Computed values

CaMgS2 in P4/mmm, no. 123 | mBEEF | mean atomic volume: 20.8 Å³/atom
ramsdellite titanium dioxide in Pnma, no. 62, 20 GPa | HISS | computed smallest direct gap: 4.654 eV [measured: TiO2 (anatase, I41/amd) at ambient pressure: smallest direct gap = 3.5 eV]
Nb2VMn3 in P4/mmm, no. 123 | DFT-HSE06 | lowest zone-center optical phonon frequency (negative if imaginary): 118.7 cm^-1
Ga2SbP in P-4m2 | DFT-PBEsol | mean atomic volume: 24.1 Å³/atom
SnSiGe2 in P3m1, no. 156, uniaxial strain ∥ [1-100]: +1.5% | GFN1-xTB (tight binding) (remark: without LO-TO splitting) | highest optical phonon frequency at Γ: 344 cm^-1
HfZrN2O in I4mm, no. 107, uniaxial strain ∥ [110]: +1.5% | PBEsol on HSE06 bands + spin-orbit coupling | spherically averaged electron mobility μn (300 K): 183.1 cm²/Vs | electron mobility along the stress direction at 300 K: 269.3 cm²/Vs | average electron mobility perpendicular to the stress at 300 K: 140.1 cm²/Vs | 300 K hole mobility μp, avg. over crystal directions: 82.09 cm²/Vs | hole mobility along the stress direction at 300 K: 78.14 cm²/Vs | μp (⊥ stress, avg., 300 K): 84.07 cm²/Vs
Na8Se3O in Pm-3m, no. 221 | DFT-PBEsol | K0: 28 GPa
hafnium disulfide in I4/m, no. 87, in the TiS2 lattice | DFT-HSE06 | computed smallest direct gap: 1.405 eV
NaInSe2 in I-42d | DFT-r2SCAN | maximum phonon frequency at Γ (simulation cell): 217.2 cm^-1
Sr2HfSe4 in I4/mmm, on the lattice of Ba2HfSe4 | DFT-PBEsol | lowest zone-center optical phonon frequency (negative if imaginary): -47.76 cm^-1
CsMg2Cl5 in C2, no. 5 | PET-OMat-S (machine-learned potential) | Voigt–Reuss–Hill shear modulus: 2.67 GPa | VRH-averaged elastic modulus E: 6.88 GPa | maximum phonon frequency at Γ (simulation cell): 409.9 cm^-1 | νH: 0.291 | vL (polycrystal): 2.060 km/s | S-wave velocity of the polycrystalline material: 1.119 km/s
magnesium nitride in R-3c, no. 167, uniaxial strain ∥ [0001]: +0.5% | DFT-PBEsol (remark: without LO-TO splitting) | highest optical phonon frequency at Γ: 552 cm^-1
MgCaO2 in R3m, at 4 GPa | DFT-HSE06 | computed smallest direct gap: 5.036 eV
AlGa3SnAs2Se in Cm, no. 8 | DFT-HSE06 | formation energy from the elements: -0.38 eV/atom
Ba4N2HCl in R-3m, no. 166, in the Sr4N2HCl lattice | DFT-HSE06 | computed energy gap: 1.37 eV
titanium arsenide in P-6m2, no. 187 | PBEsol+DMFT | highest long-lived on-site d-electron moment in the paramagnetic (PM) phase: 0.345 Bohr magnetons | largest instantaneous d-shell magnetic moment: 1.630 Bohr magnetons | m*/m_band: 1.291
MnHfSb2 in P-3m1, no. 164 | DFT-PBEsol | mean atomic volume: 21.3 Å³/atom
InGaP2 in P3m1, no. 156, 1 GPa | DFT-r2SCAN | mean atomic volume: 22.6 Å³/atom
CsH2I in Pmmn | SevenNet-l3i5+D3(BJ) (machine-learned potential) | formation energy from the elements: -0.85 eV/atom
PbS in P21/m | DFT-r2SCAN | lowest zone-center optical phonon frequency (negative if imaginary): 28.59 cm^-1 | mean clamped-ion dielectric constant: 8.219 | directionally averaged long-wavelength refractive index: 2.867 [measured: PbS (Fm-3m): electronic permittivity = 17.2 (298 K), refractive index = 4.1]
tetragonal barium tungstate, [110], [001] shear strain component = +2.4% | DFT-r2SCAN | strain energy Es: 0.862 meV/atom | shear stress component: 0.683 GPa
Cd2SeS in P-4m2, no. 115, 4/4 superlattice | PET-OMat-S (machine-learned potential) | mean atomic volume: 28.0 Å³/atom
Ba2Au3 in R-3m, no. 166 | DFT-HSE06 | second-order elastic constant C33: 35.26 GPa | second-order elastic constant C44: 17.92 GPa | νH: 0.317 | vL (polycrystal): 2.437 km/s | S-wave velocity of the polycrystalline material: 1.262 km/s | ΘD (elastic): 131.5 K
Mg2Cd3ZnTe6 in C222, no. 21 | DFT-HSE06 | computed energy gap: 2.13 eV
Sc2RhZn3 in R-3m, no. 166 | DFT-PBEsol (remark: without LO-TO splitting) | highest optical phonon frequency at Γ: 299 cm^-1
NbNi2Ga in P4/mmm, no. 123 | DFT-PBEsol | bulk resistivity at room temperature: 12.5 μΩ·cm
Sc3CoIn2 in P4/mmm, no. 123 | PET-OMat-S (machine-learned potential) | second-order elastic constant C44: 56.45 GPa | νH: 0.269 | vL (polycrystal): 4.853 km/s | S-wave velocity of the polycrystalline material: 2.730 km/s | ΘD (elastic): 332.6 K
alpha-germanium nitride, +2.4% equibiaxial strain in (11-20) | DFT-PBEsol (remark: without LO-TO splitting) | highest optical phonon frequency at Γ: 845 cm^-1 [measured: unstrained Ge3N4 (Fd-3m): highest zone-centre phonon = 856 cm⁻¹ (powder, Raman spectroscopy)]
zinc selenide in P42/mnm, no. 136 | DFT-r2SCAN | computed smallest direct gap: 2.009 eV [measured: ZnSe (F-43m): band gap = 2.67 eV (300 K, direct)]
RuAl5 in P4/mmm, no. 123 | MACE-MPA-0 (machine-learned potential) | K0: 100 GPa
TiTaAgC in R3m, no. 160 | PET-MAD-S 1.6 (machine-learned potential) | mean atomic volume: 14.4 Å³/atom
NbRhNi in I4mm, no. 107 | revTPSS | mean density of states in a window of roughly ±0.2 eV centred on EF: 0.525 states/eV per atom | Fermi-surface average of vF: 3.536 10⁵ m/s